Calculated properties

VTaC2 in I4_1/amd
functional: DFT (r2SCAN)
formation energy per atom: -0.58 eV/atom

Mn3Al8O18 in R-3
functional: DFT (r2SCAN)
formation energy per atom: -2.86 eV/atom

KVBr3 in P63/mmc
functional: r2SCAN+U
largest atom-resolved magnetic moment: 2.55 Bohr magnetons
saturation magnetisation μ_0M_s: 0.00 T
energetic preference for ferromagnetism over the lowest-lying alternative ordering: -85 meV per magnetic atom

NaRbS in P6_3/mmc
functional: r2SCAN+rVV10
mean atomic volume: 27.9 Å3/atom
measured: NaRbS (P4/nmm): volume 27.78 Å³/atom (diffraction)

VZrC in P4/nmm
functional: DFT (PBE)
calculated band gap: 0.00 eV

Ca4La3As3 in P63mc
functional: DFT (PBE)
mean atomic volume: 31.2 Å3/atom

Re3PS3 in P-1
functional: r2SCAN with spin-orbit coupling
bandgap computed using r2SCAN with SOC: 0.61 eV

cesium hexachloroniobate(V) in F-43m
functional: DFT (r2SCAN)
formation energy per atom: -1.78 eV/atom

FeMnF6 in P4/mmm
functional: r2SCAN+U
remark: the magnetic order is undecided
magnetic moment per atom: 0.12 μB/atom

Sb5As3O12 in P1
functional: DFT (PBE)
calculated band gap: 3.70 eV

(10-13)-oriented TlMgSc surface in P6_3/mmc
functional: DFT (r2SCAN)
γ_surf: 1.07 J/m2

Ba5O8 in I4/mmm
functional: DFT (r2SCAN)
calculated density: 5.62 g/cm³
energy of cohesion: 4.79 eV/atom

Ir5Hf3B2 in P4/mbm
functional: DFT (PBE)
magnetic moment per atom: 0.00 μB/atom

brucite Mg(OH)2 in P-3m1
functional: r2SCAN+rVV10
B_0: 61 GPa
measured: bulk modulus 41.5 GPa (brucite, 298 K)

(10-12)-oriented GaHf4C3 surface in P3m1
functional: DFT (r2SCAN)
γ_surf: 1.89 J/m2

NiPu in Fd-3m
functional: DFT (r2SCAN)
mean atomic volume: 15.3 Å3/atom

FeTa2S6 in P-3
functional: DFT (r2SCAN)
magnetic moment per atom: 0.00 μB/atom

dysprosium oxychloride in R-3m
functional: r2SCAN+rVV10
B_0: 45 GPa

Zn4RbAs3 in P6_3/mmc
functional: r2SCAN+rVV10
calculated density: 5.36 g/cm³
decomposition energy ΔE_d (compound minus competing phases): 24 meV atom⁻¹
energy of cohesion: 2.45 eV/atom

PtOs2Ta2Sc2 in I4/mmm
functional: phonons alone in PBEsol, at 300 K
electron λ_mfp(300 K): 13.3 nm

Sm5CuBi3 in P63/mcm
functional: DFT (PBEsol)
energy to promote an f electron to empty band states (Hubbard-I limit): 5.2 eV

Bi2NiMg in Cmcm
functional: a learned potential, on a structure that the potential relaxed and DFT didn't
MLIP-relaxed volume (no DFT relaxation): 22.74 Å3/atom
MLIP formation energy (MLIP-relaxed structure, no DFT relaxation): 0.010 eV/atom
ML-potential decomposition energy (negative if stable, structure relaxed by the potential and not by DFT): 184 meV atom⁻¹

CuI2Cl4 in Iba2
functional: r2SCAN+rVV10
magnetic moment per atom: 0.14 μB/atom

Dy2GeI2 in P-3m1
functional: r2SCAN+rVV10
remark: 4f moments left out
magnetic moment per atom: 0.00 μB/atom